GGA-PBE gives lead titanium tin oxide (PbTi2SnO6) (P4/mmm) (P = 9 GPa) a volume per atom of 12 Å^3/atom.

GGA-PBE predicts that indium aluminum antimonide (InAlSb2) (R3m) (-3% strain applied along the [0001] axis) has a volume per atom of 33 Å^3/atom.

PBE+D3(BJ) gives CdZnCl2Br2 (Cm) a volume per atom of 25 Å^3/atom.

GGA-PBEsol gives lead lanthanum niobium oxide (Pb2LaNbO6) (Pmm2) a volume per atom of 17 Å^3/atom.

GGA-PBE predicts that RbAlSiO4 (P63) has a volume per atom of 16 Å^3/atom.

PET-OMat-S (machine-learned potential) gives indium silver oxide (InAg3O2) (Cmce) (biaxially strained by -1% in the (100) plane) (remark: doubtful: it relaxed to a cell whose proportions differ from the given one's by over 8%) a volume per atom of 20 Å^3/atom.

rVV10 predicts that 6H-SiC (P63mc) has a volume per atom of 11 Å^3/atom. In experiments on SiC (P63mc), the volume is 10.36 Å³/atom (6-layer polytype, diffraction).

PET-OMat-S+D3(BJ) (machine-learned potential) predicts that BiSbTe3 (Cm) (56% unlike-species pairs, Cm ordering) has a volume per atom of 33 Å^3/atom.

PET-OMat-S (machine-learned potential) gives Ni3Sn2Sb2 (C2/m) (+1% biaxial strain in the (001) plane) a volume per atom of 19 Å^3/atom.

r2SCAN+rVV10 predicts that PdN6H12O4 (C2/m) (remark: doubtful: the cells may be in different spin or electronic states, so their differences needn't come from the stated change) has a volume per atom of 9 Å^3/atom.

PBE+D3(BJ) gives 2H β-GaSe a volume per atom of 25 Å^3/atom. In the lab, it shows a volume of 24.13 Å³/atom (diffraction).

PET-OMat-S (machine-learned potential) gives ScGaZnO4 (R3m) a volume per atom of 12 Å^3/atom.

GGA-PBEsol gives B2 RuAl (-3% strain applied along the [001] axis) a volume per atom of 13 Å^3/atom. Experiment gives unstrained RuAl (Pm-3m) a volume of 13.39 Å³/atom (diffraction).

PET-OMat-S (machine-learned potential) predicts that lithium boride (LiB) (P63/mmc) has a volume per atom of 11 Å^3/atom.

PET-OMat-S (machine-learned potential) predicts that KTlTeCl6 (P42/mmc) (at 3 GPa) has a volume per atom of 27 Å^3/atom.

SevenNet-0 (machine-learned potential) predicts that Ni3SeO6 (R3) (remark: not the ground state) has a volume per atom of 10 Å^3/atom.

GGA-PBE gives Si2CGe (R3m) (+0.5% strain applied along the [0001] axis) a volume per atom of 15 Å^3/atom.

PET-MAD-S 1.6 (machine-learned potential) predicts that Ba2Hf2P3F3 (P-6m2) has a volume per atom of 23 Å^3/atom.

GGA-PBE gives matlockite (PbFCl) a volume per atom of 21 Å^3/atom. When PbFCl (P4/nmm) is measured, the volume is 20.40 Å³/atom (diffraction).

r²SCAN gives Sn2GeTe3 (P-3m1) (biaxially strained by +1% in the (11-20) plane) a volume per atom of 31 Å^3/atom.

PET-OMAD-S (machine-learned potential) predicts that thallium tin lead iodide (Tl2SnPbI6) (P4/m) has a volume per atom of 43 Å^3/atom.

rigid-ion Morse (force field) gives cobalt zinc oxide (CoZn5O6) (P3m1) (biaxially strained by -1% in the (0001) plane) a volume per atom of 12 Å^3/atom.

GGA-PBEsol gives Li2Sr2CTe (Pmn21) (+0.8% uniaxial strain along [100]) a volume per atom of 22 Å^3/atom.

GGA-PBE gives platinum cadmium sulfide (PtCdS2) (P4/mmm) a volume per atom of 18 Å^3/atom.

SevenNet-l3i5 (machine-learned potential) predicts that PbSi7C4Ge4 (P3m1) has a volume per atom of 17 Å^3/atom.

GGA-PBEsol predicts that titanium niobium hydride (TiNbH4) (R-3m) has a volume per atom of 7 Å^3/atom.

PBE+D3(BJ) predicts that In2TeP (Imma) has a volume per atom of 26 Å^3/atom.

GGA-PBE predicts that palladium nickel silicide (PdNiSi2) (P21/m) has a volume per atom of 14 Å^3/atom.

rigid-ion Morse (force field) gives SnGeO4 (P21/c) (biaxially strained by +1% in the (001) plane) a volume per atom of 11 Å^3/atom.

GGA-PBEsol predicts that indium gallium aluminum arsenide (InGa3AlAs5) (Imm2) (20% unlike-species pairs, Imm2 ordering) has a volume per atom of 24 Å^3/atom.

PET-OMat-S (machine-learned potential) gives silver bismuth sulfide (AgBiS2) (I41/amd) a volume per atom of 23 Å^3/atom. In the lab, AgBiS2 (P-3m1) shows a volume of 22.79 Å³/atom (diffraction).

GGA-PBE gives gallium aluminum indium phosphide (Ga6AlInP8) (Pm) (+1.6% strain applied along the [010] axis) a volume per atom of 22 Å^3/atom.